First-principles data

| formula | space group | case | experiment | method | remark | result |
|---|---|---|---|---|---|---|
| KSrCO3F | P-6m2, hexagonal | nitrogen substitutional on oxygen, 1/18 substitution | - | PW91 | - | total spin magnetic moment of the cell 1 μB; highest spin moment of any atom 0.765 μB |
| Sb2Se3 | Pnma, orthorhombic | two-dimensional crystal, 2 layers thick | Sb2Se3 (Pnma): electron affinity 4.15 eV | r²SCAN+rVV10 | - | CBM depth below vacuum 4.21 eV |
| Zr3Si3N8 | R3, rhombohedral | - | - | mBJ | - | calculated largest gap near EF 3.223 eV; calculated ε(lowest unoccupied) − ε(highest occupied) 3.223 eV |
| wurtzite GaN | P63mc, hexagonal | indium substitutional on gallium, 1/18 substitution | - | PBE | - | energy of substitution 1.49 eV |
| Si6As5P | - | two-dimensional crystal | - | PBE | doubtful | CBM depth below vacuum 3.78 eV |
| YSc5N6 | C2/m, monoclinic | - | - | PET-MAD-S 1.6 (machine-learned potential) | without LO-TO splitting | highest phonon wavenumber at q = 0 (without LO–TO splitting) 652 1/cm |
| Ge3Si | P63mc, hexagonal | ε_biaxial = -1.6%, strain plane (0001) | - | BLYP | - | calculated largest gap near EF 0.205 eV; calculated ε(lowest unoccupied) − ε(highest occupied) 0.205 eV |
| MnP | - | (001) thin film, approximately 9 Å thick, with B on the outermost P sites | - | PBE | - | electron work function 4.62 eV |
| VTaNbC3 | Imm2 | (010) surface, 8.8 Å film | - | PBE | - | electronic density of states near the Fermi level (within about 0.2 eV) 0.461 states/eV per atom |
| YAlO3 | R-3c, rhombohedral | - | YAlO3 (P63/mmc): volume 12.34 Å³/atom (diffraction) | SevenNet-l3i5+D3(BJ) (machine-learned potential) | - | atomic volume 10.2 A^3/atom |
| TaWGe2Si2 | C2/m, monoclinic | - | - | PBE | - | electronic density of states near the Fermi level (within about 0.2 eV) 0.264 states/eV per atom |
| AgPS3 | C2/m, monoclinic | neutral phosphorus self-interstitial, 30-atom cell, μi = μi(pure element) | - | PBE+D3 | doubtful: it includes the strain energy of another functional's geometry | formation energy E_f 1.80 eV |
| Ga6Te2SSe3 | - | two-dimensional crystal | - | PET-MAD-S 1.6 (machine-learned potential) | doubtful: the cell and its end members may not have kept one structure | enthalpy of mixing from the two-dimensional end members Ga2TeSe and Ga2SSe of the same structure type -7.626 meV per atom |
| FePt2Ni3 | P4/mmm, tetragonal | - | - | PBEsol | - | lattice parameter along the a axis 2.635 angstrom; lattice parameter c 10.58 angstrom |
| Cd2HgSeTe2 | P3m1, trigonal | - | - | PBEsol | without LO-TO splitting | highest phonon wavenumber at q = 0 (without LO–TO splitting) 165 1/cm |
| galena (PbS) | - | (110) surface plane, 10.6 Å thick | - | LDA | - | surface formation energy 0.64 J/m² |
| Hf3S5Se | P3m1, trigonal | neutral sulfur vacancy (site 2 of 5), 36-site supercell | - | rev-vdW-DF2 | doubtful: the moment doesn't fit the electron count, so bands are partly filled on this k-mesh | total spin magnetic moment of the cell 1.207 μB; highest spin moment of any atom 0.149 μB |
| Si6C3SnGe2 | Cm, monoclinic | (010) surface plane, 10.8 Å thick | - | PBE | - | electronic density of states near the Fermi level (within about 0.2 eV) 0.243 states/eV per atom |
| LiF | Fm-3m | (110) surface, 7.2 Å film | bulk LiF (NaCl structure, Fm-3m): band gap 13.6 eV | HSE06@PBE | - | calculated direct gap Eg,dir 8.006 eV |
| SiGeCOS | Cc | - | - | MACE-MPA-0 (machine-learned potential) | - | atomic volume 17.1 A^3/atom |
| NiSi2 | - | (111) film, about 9 Å thick, with Pt for the outermost Si | - | r2SCAN | - | calculated band gap 0.00 eV |
| BaAl4 | I4/mmm, tetragonal | (100) surface plane, 11.3 Å thick | - | WC | - | electron work function 3.12 eV |
| Nb2W3Mo2 | C2/m | (100) surface, 9.9 Å film | - | PBE | - | electron work function 3.37 eV |
| Pt6CoPdSi8 | Pm, monoclinic | - | - | r2SCAN | - | atomic volume 14.6 A^3/atom |
| L10 PdPt | - | (110) surface plane, 17.5 Å thick | - | LDA (VWN) | doubtful: it includes the strain energy of another functional's geometry | surface formation energy 2.33 J/m² |
| Mg2SnGeN4 | Pc, monoclinic | - | - | PET-OMat-S (machine-learned potential) | - | formation energy -0.50 eV atom⁻¹ |
| WSeS | P-6m2, hexagonal | chlorine substitutional on selenium (site 1 of 2), 8.33% Cl substitution | WSeS (P3m1): optical gap 1.9 eV (film, 1 layer, 0 K, photoluminescence) | GFN1-xTB (tight binding) | - | calculated largest gap near EF 0.331 eV; calculated ε(lowest unoccupied) − ε(highest occupied) 0.000 eV |
| FeW3Co2Ni2 | Cmm2, orthorhombic | - | - | MACE-MPA-0 (machine-learned potential) | - | G_VRH 99.66 GPa; E_Hill 263.8 GPa; highest Γ-point phonon frequency of the simulation cell 235.2 1/cm; formation energy referenced to the Pmmm phases of W2CoNi and Fe2CoNi 13.83 meV per atom |
| Si3C | R3m, rhombohedral | (11-20) surface plane, 16.5 Å thick | - | PBEsol | - | electron work function 4.74 eV |
| CaZnF4 | Cmmm, orthorhombic | (010) surface plane, 14.1 Å thick | - | PBEsol | - | surface formation energy 0.47 J/m² |
| Hf2Si3GeN8 | Cm, monoclinic | - | - | PBE | - | hole effective mass (harmonic mean over directions) 0.965 m_0 |
| RuO2 | P42/mnm, tetragonal | (001) surface plane, 9.3 Å thick | - | PBE | - | electronic density of states near the Fermi level (within about 0.2 eV) 0.433 states/eV per atom |